Sr2CuO3 (Immm): theory against experiment

Band gap: lab: 1.5 eV (single-chain cuprate) | calculated: r2SCANh 2.59 eV; optB86b-vdW 0.00 eV; r2SCAN+U 1.74 eV; PBEsol+D3(BJ) 0.00 eV; GGA-PBE 0.00 eV; revTPSS 0.00 eV; GGA-PBEsol 0.00 eV; PBEsol+U+SOC 0.00 eV; r²SCAN 0.00 eV; RPBE+U 0.00 eV; PW91 0.00 eV; HSE 0.00 eV; LAK 0.00 eV; DFT-LDA 0.00 eV
Debye temperature: lab: 448 K (orthorhombic chain cuprate, calorimetric, specific heat) | calculated: r²SCAN 452 K; GGA-PBEsol 448.5 K; PET-OMAD-S (machine-learned potential) 437.4 K
Volume: lab: 14.54 Å³/atom (diffraction) | calculated: SevenNet-0 (machine-learned potential) 14.91 Å³/atom; optPBE-vdW 14.98 Å³/atom; BEEF-vdW 15.2 Å³/atom; CHGNet 0.3.0 (machine-learned potential) 14.88 Å³/atom; GGA-PBE 14.95 Å³/atom; HSE 14.48 Å³/atom; PBE+D3 14.81 Å³/atom; rev-vdW-DF2 14.52 Å³/atom; rMS-RPBEl 15.13 Å³/atom; DFT-LDA 13.77 Å³/atom; PET-OMat-S (machine-learned potential) 14.88 Å³/atom; r²SCAN 14.47 Å³/atom; GGA-PBEsol 14.19 Å³/atom; r2SCAN+rVV10 14.29 Å³/atom